Crystal, Symmetry, System, Method, Remark, Result, observed
WMoS₂Se₂, Pm, uniaxial strain ∥ [100]: +3%, PBE0, -, calculated bandgap 1.92 eV, "WMoS2Se2 (alloy, P63/mmc): optical gap = 1.74 eV (nanostructure, UV-Vis absorbance)"
Pb2ZrTiO6, I4mm, +0.8% uniaxial strain along [001], GGA-PBEsol, -, "orientationally averaged electronic relative permittivity ε_r,∞ 6.816; long-wavelength index of refraction (isotropic average) 2.611; birefringence Δn (n_e − n_o) -0.068", "PbZr0.5Ti0.5O3 (alloy, P4mm): refractive index = 2.54 (film, ellipsometry at 633 nm); PbZr0.5Ti0.5O3 (perovskite, P4mm): electronic permittivity = 5.64 (film, spectroscopic ellipsometry)"
Zr₄S₃SeTe₄, P3m1, -, GGA-PBE, -, density of electronic states g(E) within roughly 0.4 eV on either side of the Fermi level 0.230 states/eV per atom, -
InGaO3, P63/mmc, -, SevenNet-0 (machine-learned potential), -, min. optical phonon freq. at Γ (imag. as negative) 78.07 cm^-1, -
WCr₃O₁₂, Pm, -, r2SCAN+rVV10, -, calculated lowest direct bandgap 1.658 eV, -
Hf₂N, P4₂/mnm, -2.4% isotropic strain within the (110) plane, GGA-PBEsol, -, lattice constant a 5.265 angstrom; unit cell dimension c 3.144 angstrom; density 14.15 g/cm3; average nearest-neighbor distance ⟨d_NN⟩ 2.179 angstrom; shortest N–neighbor distance in the first coordination shell 2.158 angstrom; first-shell N bond distance (max.) 2.232 angstrom, -
CaZnPI, R3m, -, GGA-PBE, -, single-crystal elastic constant C11 88.33 GPa; single-crystal elastic constant C12 20.06 GPa; single-crystal elastic constant C13 0.12 GPa; single-crystal elastic constant C33 4.52 GPa; single-crystal elastic constant C44 -0.06 GPa, -
MoPt₂Si₃, Pmc2₁, "+2% (001) biaxial strain, out-of-plane dimension fixed", GGA-PBEsol, -, average nearest-neighbor distance ⟨d_NN⟩ 2.455 angstrom; shortest Mo–neighbor distance in the first coordination shell 2.558 angstrom; first-shell Mo bond distance (max.) 2.967 angstrom, -
Sc2GeSiO7, Cm, -, GGA-PBE, -, shortest Si–neighbor distance in the first coordination shell 1.618 angstrom; first-shell Si bond distance (max.) 1.665 angstrom, -
YHf₂V, Pmm2, -, optB88-vdW, -, calculated bandgap 0.00 eV, -
Sr5Cl2Br8, P4/n, -, PET-OMAD-S (machine-learned potential), -, enthalpy of formation -2.34 eV/atom, -
ZrGeO4, Cmmm, -, HSE06@PBE, -, calculated lowest direct bandgap 3.091 eV, -
In₂CuSn, P4/mmm, -, GGA-PBE, -, enthalpy of formation 0.09 eV/atom, -
rock-salt LaSb, Fm-3m, at p = 2 GPa, GGA-PBE, -, "density of electronic states g(E) within roughly 0.2 eV on either side of the Fermi level 0.146 states/eV per atom; unscreened plasma energy averaged over polarisation directions 1.619 eV; bulk resistivity × MFP, directional mean 98.40 10⁻¹⁶ Ω m²", -
VN, P6₃/mmc, -3% isotropic strain within the (0001) plane, GFN1-xTB (tight binding), -, volume per atom 7.4 Å3/atom, unstrained VN (Fm-3m): volume = 8.77 Å³/atom (diffraction)
ZrSSe, -, sheet, MACE-MPA-0 (machine-learned potential), without LO-TO splitting, highest-frequency Γ mode without LO–TO splitting 292 cm^-1, -